Simulation summary

- ordered Ti3Al0.5In0.5N in P4/mmm: PBE computed Eg 0.0 eV
- CeB6 in Pm-3m: r2SCAN (remark: doubtful) density of states N(E) averaged over approximately EF ± 0.2 eV 0.659 states/eV per atom, electron spin polarization in an energy window around EF 76.19 %
- wurtzite cadmium selenide in P6_3mc: PBE computed minimum direct energy gap 0.627 eV; vs experiment: band gap 1.73 eV (bulk)
- t-zirconium dioxide, P-for-O substitution (P_O), substitution level 1/16: PBE total spin magnetic moment of the cell 1 Bohr magnetons, largest local spin magnetic moment μ_spin 0.300 Bohr magnetons
- Rb2SbCl6 in Fm-3m, neutral Cl monovacancy (V_Cl), cell size N_atoms = 36: LDA density of states N(E) averaged over approximately EF ± 0.4 eV 0.203 states/eV per atom
- ordered Mo1.5W0.5Pt3Au3 in I4mm: PBEsol (remark: doubtful: it includes the strain energy of another functional's geometry) ΔHf 0.3 eV/atom
- NaMnO2 in P-1: WC largest local spin magnetic moment μ_spin 3.404 Bohr magnetons; vs experiment: ordered moment 2.92 μB (for Mn, neutron powder diffraction)
- Ba3SrS4 in Pm-3m, neutral Sr interstitial, 32-atom cell: HSE06 (remark: doubtful: the step to a band edge, which was taken from another method's bands, may not hold here) computed energy gap between occupied and unoccupied states 0.000 eV
- ZrSeTe in P3m1, sheet, 2 monolayers: PBE+SOC (remark: doubtful) work function φ 4.9 eV
- TiSn3Si4S16 in I-4m2: LDA electron effective mass m* 0.68 m_0
- Ni2GeSi in Pmn21, (010) surface, 16.0 Å film: PBE work function φ 4.6 eV
- VMoAs2 in P-3m1, (10-10) surface, 5.7 Å film: PET-OMat-S (machine-learned potential) surface energy γ 0.9 J/m^2